Calculated properties

- InAl2Sb3 (P3m1), +1.5% uniaxial strain along [1-100], other dimensions held: DFT-PBE mean distance to the nearest neighbour 2.729 Å, shortest distance from Al to its first shell of neighbours 2.694 Å, longest distance from Al to its first shell of neighbours 2.761 Å
- HfSi$_4$TiW$_2$ (Pm), -0.5% equibiaxial strain in (001): DFT-PBEsol lattice constant a 4.845 Å, lattice constant b 3.994 Å, lattice constant c 6.116 Å, density 9.914 g/cm³, mean distance to the nearest neighbour 2.525 Å, shortest distance from Ti to its first shell of neighbours 2.585 Å
- antifluorite dipotassium selenide (Fm$\bar{3}$m), +1.5% equibiaxial strain in (001): SevenNet-0 (machine-learned potential) energy relative to the unstrained cell 1.692 meV/atom, mean in-plane stress, positive in tension 0.463 GPa
- O$_7$RbS$_2$V (P1): PBE+U largest spin moment on one atom 1.900 μB
- hafnium zirconate (P$\bar{4}$m2), [110]–[001] shear strain: +1.12%: GLLB-SC mean electron effective mass 1.14 electron masses
- indium(II) sulfide (I4/mcm): DFT (r2SCAN) volume 25.6 Å³ per atom [experimental value: InS (Pnnm): volume 23.29 Å³/atom (diffraction)]
- Hf$_2$O$_8$TiZr (Pmm2), uniaxially strained by +3% along [100], zero transverse strain: DFT-PBE calculated band gap 2.06 eV
- GeSc$_2$SeTe$_3$ (Imm2), +1.5% [010] uniaxial strain: DFT (LDA) volume 26.0 Å³ per atom